SrCaF₄ (P4/nmm, No. 129) | WC | theoretical minimum vertical band gap 7.075 eV
TaWN₂ (Pmm2, No. 25) | PBE | heat of formation -0.6 eV/atom
cadmium sulfide (P6₃mc, No. 186) | revPBE | electron effective mass 0.13 m_e; vs observed: CdS (phase not stated): electron mass 0.2 m_e (isotropic)
FeB-type TiSi (Pnma) | PBEsol | theoretical VBM–CBM gap 0.0 eV; vs observed: band gap 0 eV (metallic, no gap)
titanium dioxide (C222₁, No. 20) | rigid-ion Morse (force field) | atomic volume 23 A^3/atom; vs observed: TiO2 (P42/mnm): volume 10.39 Å³/atom (300 K, diffraction)
ZrRu₃Si₂Ge₂ (Pm, No. 6) | r2SCAN | DOS within ~0.2 eV of EF 0.431 states/eV per atom
HZO (Pmmn, No. 59), under uniaxial strain of +0.8% in the [100] direction | PBEsol (remark: doubtful) | mh* (harmonic average over directions) 1.171 m_e
InAlAsSb (R3m, No. 160) | PET-OMat-S (machine-learned potential) | heat of formation -0.2 eV/atom
HfSnO₄ (Cmmm, No. 65), under uniaxial strain of -1.5% in the [010] direction | PBE | atomic volume 13 A^3/atom
Ga₆PAs₅ (P3m1, No. 156) | PBEsol | electron effective mass 0.07 m_e
Bi₂TiFeO₆ (Amm2, No. 38) | RPBE | net magnetization 0.4 μB per atom
GeSi₃O₈ (P3, No. 143), -1% (10-10) biaxial strain | PBE | cell parameter along the c axis 8.756 Å | D_calc 2.397 g/cm3 | mean nearest-neighbour (NN) spacing 1.638 Å | distance from oxygen to the closest atom in its first coordination shell 1.616 Å | maximum first-shell O–neighbour separation r_max 1.763 Å | (10-10) out-of-plane strain 0.443 %
Li₃Cd (Fm-3m, No. 225) | SCAN (remark: doubtful: the k-mesh, or the interpolation on it, may be too coarse) | DOS within ~0.2 eV of EF 0.419 states/eV per atom | avg. Fermi velocity vF 8.306 10⁵ m/s
Cd₃InAlO₆ (R3m, No. 160) | SevenNet-l3i5 (machine-learned potential) | bulk modulus B 127 GPa
AuAl (Pnma, No. 62), at the lattice parameters of AuGa | PBEsol | mean nearest-neighbour (NN) spacing 2.607 Å | average distance from the Al site to its 8 nearest neighbors 2.734 Å
YSc₃InN₅ (Cm, No. 8), under uniaxial strain of +1.2% in the [010] direction | PBE | electron effective mass 0.39 m_e
nordenskiöldine (CaB₂SnO₆) | HSE06@PBE | theoretical minimum vertical band gap 6.140 eV
4H-SiC (P63mc) | HSE06@PBE | theoretical minimum vertical band gap 4.431 eV; vs observed: SiC (3C, F-43m): smallest direct gap 6.0 eV (298 K)
ZrTa₂N₃ (C2/m, No. 12), under uniaxial strain of +0.75% in the [001] direction | PBE | length of lattice vector a 13.78 Å | b-axis length 3.157 Å | cell parameter along the c axis 6.363 Å | D_calc 12.21 g/cm3 | mean nearest-neighbour (NN) spacing 2.204 Å | distance from tantalum to the closest atom in its first coordination shell 2.166 Å
KNaSe (P4/nmm, No. 129) | PBEsol | θD from the mean sound velocity 219.3 K
zinc manganite (Imma, No. 74), (001) biaxial strain, ε∥ = +1%, ε⊥ = 0 | LDA | net magnetization 0.3 μB per atom
CsRb₂FeO₃ (C2/m, No. 12) | PBE+U | heat of formation -1.6 eV/atom
Sn₄SSeTe₂ (P2/m, No. 10) | PET-MAD-S 1.6 (machine-learned potential) | atomic volume 29 A^3/atom
delta-niobium nitride | PBE | DOS within ~0.2 eV of EF 0.499 states/eV per atom | avg. Fermi velocity vF 8.271 10⁵ m/s